At the r2SCAN+U+rVV10 level, the magnesium cobalt bromide Mg2CoBr6 in P-31m, No. 162 shows a computed smallest valence-to-conduction band separation at the same k-point of 2.97 eV.
At the HSE06 hybrid DFT level, NiSeO2 in P1, No. 1 shows a computed smallest valence-to-conduction band separation at the same k-point of 2.81 eV.
At the HSE06 hybrid DFT level, the rubidium potassium cadmium arsenide Rb2K2CdAs2 in R-3m, No. 166 shows a computed smallest valence-to-conduction band separation at the same k-point of 1.30 eV and a computed electronic band gap Eg with SOC included of 1.19 eV.
According to HSE06 hybrid DFT, C3H5N3S in P21/c has a computed smallest valence-to-conduction band separation at the same k-point of 4.46 eV and a computed electronic band gap Eg with SOC included of 4.44 eV.
At the r2SCAN+U level, andremeyerite BaFe2Si2O7 shows a computed smallest valence-to-conduction band separation at the same k-point of 2.85 eV.
At the HSE06 hybrid DFT level, Tl2P2S6 in Immm shows a computed smallest valence-to-conduction band separation at the same k-point of 2.73 eV, a computed electronic band gap Eg with SOC included of 2.73 eV and a computed min. direct gap (incl. SOC) of 2.73 eV.
According to HSE06 hybrid DFT, AgAuBr2Cl2 in C2/c, No. 15 has a computed smallest valence-to-conduction band separation at the same k-point of 1.78 eV, a computed electronic band gap Eg with SOC included of 1.66 eV and a computed min. direct gap (incl. SOC) of 1.80 eV.
At the HSE06 hybrid DFT level, the yttrium manganese aluminum oxide YMnAlO5 in Pbam, No. 55 shows a computed smallest valence-to-conduction band separation at the same k-point of 3.82 eV.
According to HSE06 hybrid DFT, GdDyS2Br2 in Pmm2, No. 25 (remark: 4f levels left out) has a computed smallest valence-to-conduction band separation at the same k-point of 3.77 eV.
At the HSE06 hybrid DFT level, arsenic nitride in C2/m, No. 12 shows a computed smallest valence-to-conduction band separation at the same k-point of 2.79 eV, a computed electronic band gap Eg with SOC included of 2.10 eV and a computed min. direct gap (incl. SOC) of 2.78 eV.
According to HSE06 hybrid DFT, Na2MnTi2Te6 in C2/m has a computed smallest valence-to-conduction band separation at the same k-point of 0.52 eV.
At the HSE06 hybrid DFT level, TlMgTeI in P3m1, No. 156 shows a computed smallest valence-to-conduction band separation at the same k-point of 2.78 eV, a computed electronic band gap Eg with SOC included of 2.01 eV and a computed min. direct gap (incl. SOC) of 2.53 eV.
According to HSE06 hybrid DFT, the rubidium strontium molybdenum fluoride RbSrMoF6 in Imma, No. 74 has a computed smallest valence-to-conduction band separation at the same k-point of 3.84 eV.
According to HSE06 hybrid DFT, Ni5(SeO3)4Cl2 in P-1, No. 2 has a computed smallest valence-to-conduction band separation at the same k-point of 4.26 eV.
According to HSE06 hybrid DFT, lithium ytterbium tetraphosphate in C2/c, No. 15 has a computed smallest valence-to-conduction band separation at the same k-point of 4.95 eV.
According to r2SCAN+U, the iron gallium fluoride FeGa2F9 in P-3m1, No. 164 has a computed smallest valence-to-conduction band separation at the same k-point of 4.03 eV.
According to HSE06 hybrid DFT, C15H8ClNO2 in P-1, No. 2 has a computed smallest valence-to-conduction band separation at the same k-point of 3.28 eV and a computed electronic band gap Eg with SOC included of 3.25 eV.
At the HSE06 hybrid DFT level, the strontium vanadium oxide Sr2V3O9 in Cc, No. 9 shows a computed smallest valence-to-conduction band separation at the same k-point of 3.13 eV.
At the r2SCAN+U level, the manganese iron oxide Mn3FeO8 in P63mc, No. 186 shows a computed smallest valence-to-conduction band separation at the same k-point of 0.63 eV.
At the HSE06 hybrid DFT level, the promethium samarium nitride Pm3Sm5N8 in R-3m, No. 166 (remark: 4f levels left out) shows a computed smallest valence-to-conduction band separation at the same k-point of 0.64 eV.
According to r2SCAN+U, Rb2Pu3AsO12 in P-1, No. 2 has a computed smallest valence-to-conduction band separation at the same k-point of 0.91 eV and a computed electronic band gap Eg with SOC included of 0.82 eV.
According to r2SCAN+rVV10, C8H10N2OS in P-1, No. 2 has a computed smallest valence-to-conduction band separation at the same k-point of 3.64 eV.
According to HSE06 hybrid DFT, K2CeSc2Se6 in C2/m has a computed smallest valence-to-conduction band separation at the same k-point of 2.03 eV, a computed electronic band gap Eg with SOC included of 1.75 eV and a computed min. direct gap (incl. SOC) of 1.83 eV.
According to HSE06 hybrid DFT, AcCmV2O8 in I-4m2, No. 119 has a computed smallest valence-to-conduction band separation at the same k-point of 4.33 eV and a computed electronic band gap Eg with SOC included of 3.79 eV.
At the r2SCAN meta-GGA level, Ca2EuSbO6 in Pc shows a computed smallest valence-to-conduction band separation at the same k-point of 0.62 eV and a computed electronic band gap Eg with SOC included of 0.56 eV.
At the HSE06 hybrid DFT level, RaSi6N8 in Imm2 shows a computed smallest valence-to-conduction band separation at the same k-point of 4.95 eV, a computed electronic band gap Eg with SOC included of 4.57 eV and a computed min. direct gap (incl. SOC) of 4.95 eV.
At the HSE06 hybrid DFT level, Hf2Se3S in P-3m1, No. 164 shows a computed smallest valence-to-conduction band separation at the same k-point of 1.36 eV, a computed electronic band gap Eg with SOC included of 1.05 eV and a computed min. direct gap (incl. SOC) of 1.18 eV. As measured, Hf2Se3S (alloy, P-3m1) has a band gap of 1.35 eV (300 K, optical absorption edge).
At the HSE06 hybrid DFT level, BaSr2(PO4)2 in R-3m, No. 166 shows a computed smallest valence-to-conduction band separation at the same k-point of 7.53 eV and a computed electronic band gap Eg with SOC included of 7.36 eV.
At the HSE06 hybrid DFT level, KYGe2O6 in C2/c, No. 15 shows a computed smallest valence-to-conduction band separation at the same k-point of 5.49 eV and a computed electronic band gap Eg with SOC included of 5.49 eV.
At the HSE06 hybrid DFT level, Rb2ZrTe3O12 in R-3m, No. 166 shows a computed smallest valence-to-conduction band separation at the same k-point of 4.03 eV, a computed electronic band gap Eg with SOC included of 3.56 eV and a computed min. direct gap (incl. SOC) of 4.03 eV.
According to HSE06 hybrid DFT, the magnesium cadmium telluride MgCdTe2 in Cm, No. 8 has a computed smallest valence-to-conduction band separation at the same k-point of 2.39 eV, a computed electronic band gap Eg with SOC included of 2.11 eV and a computed min. direct gap (incl. SOC) of 2.11 eV.
According to HSE06 hybrid DFT, the potassium platinum oxide K4PtO4 in I4/m, No. 87 has a computed smallest valence-to-conduction band separation at the same k-point of 1.24 eV.